{"compound": "L12-ordered CoPt3", "experimental value": "C11 297 GPa (L12 ordered (Cu3Au type), single crystal, 300 K, inelastic neutron scattering)", "method": "optB86b-vdW", "shear modulus of a randomly oriented polycrystal [GPa]": 97.6, "E_iso [GPa]": 256, "Poisson coefficient ν in the isotropic approximation": 0.312, "C11 [GPa]": 320, "C12 [GPa]": 180, "C13 [GPa]": 180}
{"compound": "C15 NbCr2", "experimental value": "shear modulus 79.6 GPa (experiment quoted from Chu et al. 1995), Young's modulus 220 GPa (Laves, 298 K, approximate value), Poisson's ratio 0.34 (experiment quoted from Chu et al. 1995)", "method": "vdW-DF3-opt2", "shear modulus of a randomly oriented polycrystal [GPa]": 58.9, "E_iso [GPa]": 163, "Poisson coefficient ν in the isotropic approximation": 0.387, "C11 [GPa]": 309, "C12 [GPa]": 207, "C13 [GPa]": 207}
{"compound": "hexagonal Ti5Si3", "experimental value": "shear modulus 96 GPa (single crystal, Hill average of elastic constants measured by resonance), Young's modulus 234 GPa (single crystal, Hill average of elastic constants measured by resonance), Poisson's ratio 0.22 (hexagonal D88 (Mn5Si3 type), single crystal, derived from measured single-crystal elastic constants), C11 285 GPa (hexagonal Ti5Si3, 298 K), C12 106 GPa (single crystal, rectangular parallelepiped resonance), C13 53 GPa", "method": "HSEsol", "shear modulus of a randomly oriented polycrystal [GPa]": 115, "E_iso [GPa]": 280, "Poisson coefficient ν in the isotropic approximation": 0.216, "C11 [GPa]": 334, "C12 [GPa]": 128, "C13 [GPa]": 59.2}
{"compound": "triclinic CuWO4", "space_group": "P-1", "method": "r2SCAN0", "shear modulus of a randomly oriented polycrystal [GPa]": 62.5, "E_iso [GPa]": 162, "Poisson coefficient ν in the isotropic approximation": 0.294, "C11 [GPa]": 216, "C12 [GPa]": 118, "C13 [GPa]": 116}
{"compound": "pyrite-type NiS2", "method": "r2SCAN+D4", "shear modulus of a randomly oriented polycrystal [GPa]": 72.9, "E_iso [GPa]": 175, "Poisson coefficient ν in the isotropic approximation": 0.201, "C11 [GPa]": 199, "C12 [GPa]": 47.0, "C13 [GPa]": 47.0}
{"compound": "B2 CsBr", "experimental value": "shear modulus 8.81 GPa (CsCl structure, 300 K, Hill average of single-crystal constants, ultrasonic pulse), Young's modulus 23 GPa (cubic, polycrystal, 293 K), Poisson's ratio 0.263 (CsCl type, single crystal, 286 K, Hill average of single-crystal constants, ultrasonic pulse), C11 30 GPa (single crystal, 298 K, adiabatic), C12 8.07 GPa (CsCl type, single crystal, 298 K, adiabatic)", "method": "RPBE", "shear modulus of a randomly oriented polycrystal [GPa]": 3.53, "E_iso [GPa]": 9.28, "Poisson coefficient ν in the isotropic approximation": 0.316, "C11 [GPa]": 21.8, "C12 [GPa]": 1.7, "C13 [GPa]": 1.7}
{"compound": "La2Zr2O7", "space_group": "Fd-3m", "experimental value": "shear modulus 94.2 GPa (pyrochlore, ceramic, 298 K, fully dense value, ultrasonic pulse-echo), Young's modulus 236.2 GPa (polycrystal, 95.5% dense, pulse-echo), Poisson's ratio 0.268 (pyrochlore, 298 K, ultrasonic pulse-echo)", "method": "HSE06", "shear modulus of a randomly oriented polycrystal [GPa]": 91.9, "E_iso [GPa]": 234, "Poisson coefficient ν in the isotropic approximation": 0.273, "C11 [GPa]": 288, "C12 [GPa]": 113, "C13 [GPa]": 113}
{"compound": "Tl", "space_group": "P63/mmc", "experimental value": "shear modulus 2.8 GPa (hexagonal), Young's modulus 8.3 GPa, Poisson's ratio 0.45 (α-Tl, hcp), C11 40.8 GPa (single crystal, 300 K), C12 36.6 GPa (hexagonal, single crystal, 298 K), C13 29 GPa (single crystal, 300 K, ultrasonic pulse-echo)", "method": "SCAN", "shear modulus of a randomly oriented polycrystal [GPa]": 5.06, "E_iso [GPa]": 14.4, "Poisson coefficient ν in the isotropic approximation": 0.428, "C11 [GPa]": 36.4, "C12 [GPa]": 31.6, "C13 [GPa]": 28.3}
{"compound": "uvarovite (Ca3Cr2Si3O12)", "experimental value": "shear modulus 92 GPa (uvarovite garnet), C11 304 GPa (uvarovite, garnet, single crystal, 298 K), C12 91 GPa (uvarovite, garnet, single crystal, 298 K)", "method": "BEEF-vdW", "shear modulus of a randomly oriented polycrystal [GPa]": 85.1, "E_iso [GPa]": 212, "Poisson coefficient ν in the isotropic approximation": 0.245, "C11 [GPa]": 270, "C12 [GPa]": 73.1, "C13 [GPa]": 73.1}
{"compound": "Mo", "experimental value": "shear modulus 125.6 GPa, Young's modulus 329 GPa (fibre), Poisson's ratio 0.31 (polycrystal, arc-cast), C11 441 GPa (cubic, single crystal, 298 K, adiabatic), C12 176 GPa (bcc)", "method": "LDA", "shear modulus of a randomly oriented polycrystal [GPa]": 129, "E_iso [GPa]": 338, "Poisson coefficient ν in the isotropic approximation": 0.309, "C11 [GPa]": 518, "C12 [GPa]": 183, "C13 [GPa]": 183}
{"compound": "Bi12SiO20", "space_group": "I23, No. 197", "experimental value": "shear modulus 33 GPa, Young's modulus 84 GPa, Poisson's ratio 0.28, C11 129.8 GPa (cubic, single crystal, 298 K), C12 29.7 GPa (cubic, single crystal, 298 K)", "method": "revPBE+D3", "shear modulus of a randomly oriented polycrystal [GPa]": 34.9, "E_iso [GPa]": 88.4, "Poisson coefficient ν in the isotropic approximation": 0.265, "C11 [GPa]": 130, "C12 [GPa]": 29.2, "C13 [GPa]": 29.2}
{"compound": "Mn2SiO4", "space_group": "Pnma", "experimental value": "shear modulus 54.5 GPa (300 K, isotropic average), Poisson's ratio 0.314 (olivine, single crystal, 298 K, Hill average of single-crystal constants, resonance)", "method": "B3LYP", "shear modulus of a randomly oriented polycrystal [GPa]": 47.1, "E_iso [GPa]": 125, "Poisson coefficient ν in the isotropic approximation": 0.326, "C11 [GPa]": 158, "C12 [GPa]": 84.8, "C13 [GPa]": 74.1}
{"compound": "BaMn2P2", "space_group": "I4/mmm, No. 139", "method": "LDA", "shear modulus of a randomly oriented polycrystal [GPa]": 49.9, "E_iso [GPa]": 128, "Poisson coefficient ν in the isotropic approximation": 0.286, "C11 [GPa]": 163, "C12 [GPa]": 70.7, "C13 [GPa]": 80.7}
{"compound": "Bi2ZnB2O7", "space_group": "Pba2, No. 32", "method": "vdW-DF2", "shear modulus of a randomly oriented polycrystal [GPa]": 43.8, "E_iso [GPa]": 113, "Poisson coefficient ν in the isotropic approximation": 0.288, "C11 [GPa]": 152, "C12 [GPa]": 56.0, "C13 [GPa]": 58.7}
{"compound": "matlockite-type BaClF", "space_group": "P4/nmm", "experimental value": "C11 71.9 GPa (sound velocities), C12 28.2 GPa (sound velocities), C13 31.9 GPa (sound velocities)", "method": "AM05", "shear modulus of a randomly oriented polycrystal [GPa]": 19.0, "E_iso [GPa]": 49.6, "Poisson coefficient ν in the isotropic approximation": 0.306, "C11 [GPa]": 70.9, "C12 [GPa]": 23.4, "C13 [GPa]": 33.8}
{"compound": "cubic RbBH4", "space_group": "F-43m, No. 216", "method": "r2SCANh", "shear modulus of a randomly oriented polycrystal [GPa]": 8.70, "E_iso [GPa]": 21.7, "Poisson coefficient ν in the isotropic approximation": 0.245, "C11 [GPa]": 34.4, "C12 [GPa]": 4.0, "C13 [GPa]": 4.0}